Simulation summary

According to PBE+U, NiCdCl4 (#82) has a largest on-site spin moment of 1.544 μB.
At the GGA-PBE level, VCsBr3 (#194) shows a largest on-site spin moment of 2.596 μB. As measured, it has an ordered moment of 1.8 μB (CsNiCl3 type, for V, extrapolated to 0 K, neutron diffraction).
According to revPBE, Mn2CaAs2 (#164) has a largest on-site spin moment of 3.582 μB.
At the PBE+U level, CoCs3O3 (#14) shows a largest on-site spin moment of 2.900 μB.
According to GGA-PBEsol, MnNi (#123) (uniaxially strained by +1.5% along [001]) has a largest on-site spin moment of 2.673 μB, a ΔE vs. the undeformed cell of 1.375 meV/atom and a uniaxial normal stress (compression negative) of 2.899 GPa.
At the rSCAN level, VMoSe4 (#187) (-2.25% (0001) biaxial strain) shows a largest on-site spin moment of 1.076 μB.
At the HSE level, CrLaKO3 (#5) (+0.8% (001) biaxial strain) shows a largest on-site spin moment of 2.756 μB.
According to GGA-PBE, Ruddlesden-Popper Fe2Sr3O6 (#139) (+1.2% (110) biaxial strain) has a largest on-site spin moment of 3.499 μB, a ΔE vs. the undeformed cell of 2.562 meV/atom and a mean biaxial stress (tension positive) of 2.634 GPa.
According to GGA-PBEsol, MoV2WO10 (#81) has a largest on-site spin moment of 0.549 μB.
According to r²SCAN, a sheet of V2S3Se has a largest on-site spin moment of 1.084 μB.
At the GGA-PBEsol level, CrZr2HfF12 (#166) (+2.4% (0001) biaxial strain) shows a largest on-site spin moment of 3.990 μB, a ΔE vs. the undeformed cell of 4.928 meV/atom and a mean biaxial stress (tension positive) of 0.781 GPa.
At the rev-vdW-DF2 level, TiNiSi (F-43m) (on the lattice of VNiSi) shows a largest on-site spin moment of 0.000 μB.
At the GGA-PBE level, hexagonal gadolinium sesquioxide (uniaxially strained by -4.5% along [1-100]) shows a largest on-site spin moment of 6.881 μB.
According to TPSS, nickel thiogallate (#12) (uniaxially strained by +1% along [010]) has a largest on-site spin moment of 1.231 μB.
At the r²SCAN level, Hf2MnTlF11 (#12) shows a largest on-site spin moment of 4.660 μB.
According to GGA-PBEsol, grattarolaite (Fe3PO7) (R3m) (remark: not the ground state) has a largest on-site spin moment of 3.695 μB. When Fe3PO7 (R3m) is measured, the ordered moment is 4.3 μB (rhombohedral, non-centrosymmetric, powder, for Fe).
At the mBJ level, Fe2BiLaO6 (#146) (+2% (0001) biaxial strain) shows a largest on-site spin moment of 4.012 μB.
According to r²SCAN, MoOS (#216) has a largest on-site spin moment of 1.764 μB.
At the HSE03 level, CrLuAsS (#129) shows a largest on-site spin moment of 3.258 μB.
At the GGA-PBE level, SrPbCrNbO6 (F-43m) shows a largest on-site spin moment of 2.658 μB.
At the GGA-PBE level, CoFe2Ti (#38) shows a largest on-site spin moment of 2.290 μB.
At the r²SCAN level, WNiSrBaO6 (#216) (uniaxially strained by -0.8% along [001]) shows a largest on-site spin moment of 1.695 μB, a ΔE vs. the undeformed cell of 0.521 meV/atom and a uniaxial normal stress (compression negative) of -1.509 GPa.
According to GGA-PBEsol, lacunar spinel AlMo4S8 (#216) (under biaxial strain of +1.5% in the (001) plane, other dimensions fixed) has a largest on-site spin moment of 0.131 μB, a ΔE vs. the undeformed cell of 4.962 meV/atom and a mean biaxial stress (tension positive) of 3.256 GPa.
At the r²SCAN level, VRhBa2O6 (#225) shows a largest on-site spin moment of 0.000 μB.